Calculated properties

1. ScAlN2 [P3m1]: PET-OMAD-S (machine-learned potential) isotropic shear modulus μ (Hill approximation) 65.65 GPa, Young's modulus (Voigt–Reuss–Hill average) 173.4 GPa, elastic stiffness constant C11 263.8 GPa, elastic stiffness constant C12 122.0 GPa, elastic stiffness constant C13 121.2 GPa, elastic stiffness constant C33 203.6 GPa
2. MgCu2-type ZrW2: rev-vdW-DF2 near-Fermi-level density of states (DOS, window half-width ≈ 0.2 eV) 0.467 states/eV per atom
3. ZrVC2 [P4/mmm]: PET-OMAD-S (machine-learned potential) (remark: without LO-TO splitting) top zone-centre optical mode 721 cm⁻¹
4. cubic dimagnesium germanide: DFT-PBEsol (remark: without LO-TO splitting) top zone-centre optical mode 254 cm⁻¹
5. indium(III) antimonide (InSb): DFT-PBE volume per atom 36.9 Å3/atom; vs experiment: volume 34.12 Å³/atom (diffraction)
6. boron nitride (BN) [F-43m], (110)-plane biaxial strain: +2%: GW (G0W0@PBE) calculated E_gap 5.83 eV; vs experiment: unstrained BN (cubic, F-43m): band gap 6.36 eV (indirect)
7. Al2NP [Pmc21]: DFT-PBEsol bulk modulus B 128 GPa
8. hcp cadmium metal, -0.8% uniaxial deformation along [0001]: DFT-PBEsol (remark: doubtful; without LO-TO splitting) top zone-centre optical mode 97 cm⁻¹